InAl4Sb5 (Cm), Si substituting for Sb (site 2 of 5), 1 in 15 | r2SCAN meta-GGA | a-axis lattice constant: 7.617 Å | b-axis length: 4.401 Å | lattice parameter c: 18.14 Å | mean dopant–neighbour distance over the 4 closest atoms: 2.471 Å | volume change per atom: -1.764 %
(112̄0) 2H-CuGaO₂ surface (P6₃/mmc, no. 194), 5.9 Å film | HSEsol | computed minimum direct band gap: 2.230 eV [observed: CuGaO2 (Pna21): optical gap 1.47 eV (at an unstated temperature, by diffuse reflectance, on a powder)]
(010) TaVO₅ surface (P2₁/m, no. 11), 3.7 Å film | HSE06 hybrid DFT | CBM depth below vacuum: 4.64 eV
(101̄0) wurtzite CdS surface, 10.7 Å film | r2SCAN+D4 | γ_surf: 0.51 J/m²
TiMo3Te8 (Pm), sheet, 2 layers | PBE+D3(BJ) | mean nearest-neighbour distance: 2.730 Å | geometric thickness (center to center of the outermost atoms): 23.73 Å | average spacing between neighboring layers: 13.10 Å
(110) Cr₂In surface (I4/mmm, no. 139), 6.4 Å film | r2SCAN meta-GGA | average DOS within approximately ±0.2 eV of the Fermi level: 0.916 states/eV per atom
Hf₅Al₂C₃ (R3̄m, no. 166), Nb dopant on a Hf site (NbHf) (site 3 of 3), 20% Nb | rVV10 | average DOS within approximately ±0.4 eV of the Fermi level: 0.307 states/eV per atom
(112̄0) VReB₄ surface (P6̄m2, no. 187), 7.1 Å film | DFT (PBEsol) | average DOS within approximately ±0.2 eV of the Fermi level: 0.434 states/eV per atom
TaSiAs (P4/nmm, no. 129), neutral H interstitial (Hᵢ), 24-atom cell | rev-vdW-DF2 | average DOS within approximately ±0.4 eV of the Fermi level: 0.256 states/eV per atom
CdZn₂STe₂ (Cm, no. 8), neutral Te monovacancy (VTe) (next to 2 Cd and 2 Zn), 36-atom cell, from the pure elements | r2SCAN meta-GGA | formation enthalpy: 2.35 eV
TiSn3O8 (P3m1) | r2SCAN meta-GGA | formation enthalpy: -1.83 eV/atom
Zr6CN5 (P2/m), neutral Zr vacancy (site 3 of 4), 24-atom cell, from the pure elements | PET-OMat-S (machine-learned potential) | formation enthalpy: 4.20 eV
hexagonal close-packed Ni | r2SCAN meta-GGA | net magnetic moment μ: 0.74 μ_B/atom [observed: Ni (fcc, Fm-3m): saturation moment per atom 0.6 μB]
KRbCu2Cl3Br3 (Cm) | DFT (PBE) (remark: doubtful: it includes the strain energy of another functional's geometry) | formation enthalpy: -1.01 eV/atom
La3Al11 (Immm) | DFT (PBEsol) | average DOS within approximately ±0.4 eV of the Fermi level: 0.382 states/eV per atom
β-Ga2Se3 (Cc), (010) surface, 11.7 Å film | DFT (PBE) | CBM depth below vacuum: 3.91 eV
B20 NiSi, neutral Si monovacancy (VSi), 32-atom cell, Ni-rich | DFT (PBEsol) | formation enthalpy: -1.26 eV
NiSb2 (Pnnm), (010) surface, 15.9 Å film | r2SCAN meta-GGA | average DOS within approximately ±0.2 eV of the Fermi level: 0.458 states/eV per atom
(112̄0) WTiC₂ surface (P6̄m2, no. 187), 3.6 Å film | SevenNet-0 (machine-learned potential) | γ_surf: 2.02 J/m²
(112̄0) CaFI surface (P6₃/mmc, no. 194), 11.0 Å film | DFT-LDA | ionization potential: 5.68 eV
α-Si₃N₄, S dopant on a N site (SN) (site 4 of 4), 1 in 16 | DFT (PBEsol) | substitutional energy: 4.76 eV
NbSi₃C₄ (P3m1, no. 156) | r2SCAN meta-GGA | a-axis lattice constant: 3.148 Å | lattice parameter c: 10.59 Å
WS2 (P63/mmc) | PET-OMAD-S+D3(BJ) (machine-learned potential) | formation enthalpy: -1.02 eV/atom [observed: formation enthalpy -259.4 kJ/mol, or -0.8962 eV/atom (thermochemical tables)]
(101̄0) MoAl₅ surface (P6₃22, no. 182), 12.8 Å film | r2SCAN+rVV10 | average DOS within approximately ±0.2 eV of the Fermi level: 0.321 states/eV per atom